DFT results

compound	symmetry	system	functional	remark	ω_max(Γ) [cm^-1]	measured
Sb2Se2Te	R-3m	+2% biaxial strain in the (0001) plane	PBE+D3(BJ)	without LO-TO splitting	184	-
Sc2CuO3S	P-6m2	-	PET-OMat-S (machine-learned potential)	without LO-TO splitting	464	-
Si3Ge5	P-43m	+0.5% biaxial strain in the (001) plane	CHGNet 0.3.0 (machine-learned potential)	without LO-TO splitting	230	-
AlBaCdSi2	P3m1	-	MACE-MPA-0 (machine-learned potential)	without LO-TO splitting	283	-
CuAu-ordered AlGaN2	-	-	r2SCAN+D3(BJ)	without LO-TO splitting	716	-
wurtzite AlAs	P63mc	-	GGA-PBEsol	without LO-TO splitting	357	AlAs (zinc blende, F-43m): highest zone-centre phonon 363 cm⁻¹ (Raman)
AgAu2	Immm	-	GGA-PBEsol	without LO-TO splitting	143	-
Se2Sn3Te	Immm	-	PET-OMAD-S (machine-learned potential)	without LO-TO splitting	124	-